Computed values

Q: What does PBEsol give for SnCSi2O8 [P3m1]?
A: The mean electron effective mass is 0.80 electron masses.

Task: estimate the MACE-MPA-0+D3(BJ) (machine-learned potential) result for wurtzite CdSe [P63mc].
Answer: lowest optical phonon at the zone centre (negative if imaginary) 29.56 cm⁻¹

Task: estimate the MACE-MPA-0 (machine-learned potential) result for BaHfS3 [Pm-3m] (remark: without LO-TO splitting).
Answer: highest zone-center phonon frequency 299 cm⁻¹

In the lab, CuBr (F-43m) shows a volume of 23.09 Å³/atom (diffraction).
Task: estimate the PET-OMat-S (machine-learned potential) result for gamma-CuBr.
Answer: volume 23.2 Å³ per atom

Task: estimate the PBEsol result for V4AgLuO12 [P-1] (under biaxial strain of +0.5% in the (001) plane).
Answer: lattice constant a 5.592 Å, lattice constant b 7.131 Å, lattice constant c 7.141 Å, density 4.250 g/cm³, mean distance to the nearest neighbour 1.762 Å and shortest distance from O to its first shell of neighbours 1.617 Å

Task: estimate the vdW-DF2 result for Nb3Zr2C2N3 [R3m] (at a pressure of 3 GPa).
Answer: computed band gap 0.00 eV

Task: estimate the GFN1-xTB (tight binding) result for SnSi6C3 [Cm] (strained +1.8% in shear between [100] and [010]).
Answer: computed band gap 0.00 eV

Task: estimate the GW (G0W0@PBE) result for ordered Sc0.5In0.25Ga0.25N [Pmm2].
Answer: computed band gap 2.71 eV

Q: What does PBE+D3(BJ) give for AlAuTeSe [Pmm2]?
A: The longest distance from Te to its first shell of neighbours is 2.790 Å.

As measured, MgSiO3 (Pbca) has a volume of 10.41 Å³/atom (diffraction).
Q: What does SevenNet-l3i5+D3(BJ) (machine-learned potential) give for HT-clinoenstatite MgSiO3?
A: The volume is 10.8 Å³ per atom.

Q: What does PBE0@PBE give for ordered Ge0.5Si2.5N4 [I-4]?
A: The computed smallest direct gap is 6.115 eV.

Q: What does RPBE give for FeMnLaGe2 [I-4m2] (+4.5% [110] uniaxial strain, lateral dimensions fixed)?
A: The net magnetic moment is 0.88 μB per atom.

Q: What does PBEsol give for V3HfSi8 [Amm2] (+1.5% [001] uniaxial strain, lateral dimensions fixed)?
A: The density of states within about 0.4 eV of the Fermi level is 0.544 states/eV per atom, the energy relative to the unstrained cell is 1.527 meV/atom and the uniaxial stress, positive in tension is 2.534 GPa.

Task: estimate the PET-OMat-S (machine-learned potential) result for MoRu9 [P-6m2] (-1% biaxial strain in the (0001) plane).
Answer: energy relative to the unstrained cell 5.346 meV/atom and mean in-plane stress, positive in tension -6.276 GPa

Q: What does SevenNet-0+D3(BJ) (machine-learned potential) give for ordered LiGa0.5Al0.5O2 [C2221] (under biaxial strain of -1% in the (001) plane)?
A: The volume is 10.8 Å³ per atom.

In the lab, Cs3Bi2 (C2/c) shows a volume of 50.91 Å³/atom (293 K, diffraction).
Q: What does PBEsol give for Cs3Bi2 [C2/c]?
A: The volume is 49.7 Å³ per atom.